Calculated properties

Compound	Symmetry	Case	Functional	Remark	Result	experiment
Mo4 Nb3 W1	P4/mmm, No. 123	-	MACE-MPA-0 (machine-learned potential)	-	atomic volume 16.6 A^3/atom	-
paraelectric LiTaO₃	-	+4.5% [0001]/[11̄00] shear strain	HSE12s	-	calculated bandgap energy 4.88 eV	unstrained LiTaO3 (R3c): band gap 4.5 eV (UV absorption edge)
In1 S1 Sb1 Se2	P3m1, No. 156	under uniaxial strain of +1% in the [112̄0] direction, other dimensions fixed	HSE06+D3(BJ)	-	calculated bandgap energy 0.84 eV	-
Bi2 Cl8 Mg3 S2	C2/m, No. 12	-	PBEsol+D3(BJ)	-	average electron effective mass 0.93 mₑ	-
Al1 Cr1 Ni6	P4/mmm, No. 123	at the lattice parameters of CrNi₆Sn	PBEsol	-	DOS near E_F (about ±0.2 eV) 1.043 states/eV per atom; spin polarization P close to the Fermi level 57.10 %	-
ordered Rb₀.₅K₀.₅Cu₂Cl₂I	Pm, No. 6	under biaxial strain of +3% in the (100) plane	HSE06	-	atomic volume 28.8 A^3/atom	-
S3 Se1 V1 Zr1	Pm, No. 6	uniaxial strain ∥ [010]: -1.5%	optB88-vdW+SOC	-	calculated bandgap energy 0.00 eV	-
Nb2 P4 Si4 Ta1 W1	I4mm, No. 107	-	PBEsol	-	incompressibility 193 GPa	-
Al5 Ru6 Sn1	Cmmm, No. 65	-	PBEsol	-	enthalpy of formation -0.53 eV atom⁻¹	-
Co1 Fe5 Ge1 Mn1	P2/m, No. 10	(100) in-plane biaxial strain of +3%, no out-of-plane cell relaxation	PBEsol	doubtful: the average over energy may be far from the value at the Fermi level itself, and can even change the other way	DOS near E_F (about ±0.4 eV) 0.973 states/eV per atom	-
Ge2 K2 Pb1 Te4	C2/m, No. 12	-	r2SCAN	-	calculated bandgap energy 0.83 eV	-
Li1 Ru1 Si1 Ta1	F4̄3m, No. 216	-	LDA	-	atomic volume 13.1 A^3/atom	-